Calculated properties

Pt5Ni (P4/mmm, #123) by OFR2 => cell volume per atom 14.4 Å³/atom
MgZn3Se2Te2 (P3m1), at 8 GPa by GGA-PBEsol => cell volume per atom 23.2 Å³/atom
MnRuCoAl (F-43m, #216) by mBEEF => cell volume per atom 12.2 Å³/atom
Co2CuAl3 (C2/m, #12) by r²SCAN (remark: doubtful) => cell volume per atom 12.0 Å³/atom
Ba4SbBiO (I4mm, #107) by HSE => cell volume per atom 37.2 Å³/atom
CaZnC2N4 (R-3m, #166), 2:2 superlattice by r²SCAN => cell volume per atom 12.5 Å³/atom
La3Bi2S (Immm, #71) by HSE => cell volume per atom 32.7 Å³/atom
Hf2NbPt (Fm-3m, #225) by r²SCAN => cell volume per atom 18.3 Å³/atom
ordered CoSn1.5Ge0.5 (Pn-3m, #224) by SevenNet-0 (machine-learned potential) => cell volume per atom 19.0 Å³/atom
Cu6TaVTe8 (P-4m2, #115) by r²SCAN => cell volume per atom 26.1 Å³/atom
TiSn2 (I4/mmm) by GGA-PBEsol => cell volume per atom 20.5 Å³/atom
argentous oxide (P4_2/mnm, #136) by r²SCAN+D3(BJ)-ATM => cell volume per atom 15.6 Å³/atom [measured: Ag2O (Pn-3m): volume = 17.98 Å³/atom (diffraction)]
GeSi7 (Cm) by r²SCAN => cell volume per atom 20.4 Å³/atom
HfTiSi (P4/nmm, #129), [110] axis strained uniaxially by +0.8% by MACE-MPA-0 (machine-learned potential) => cell volume per atom 17.2 Å³/atom
Y2ScN2 (Cm, #8) by PET-OMat-S (machine-learned potential) => cell volume per atom 17.1 Å³/atom
Zr3RhPd2Al3 (P-62m, #189) by optB88-vdW => cell volume per atom 17.7 Å³/atom